DFT results

formula, symmetry, system, method, average volume per atom [Å^3/atom], experiment
L11 CoPt, R-3m, no spin, DFT (PBEsol), 12.7, CoPt (P4/mmm): volume = 13.34 Å³/atom (diffraction)
osmium, "P6_3/mmc, #194", at 5 GPa, DFT (r2SCAN), 13.9, Os (P63/mmc) at ambient pressure: volume = 13.99 Å³/atom (diffraction)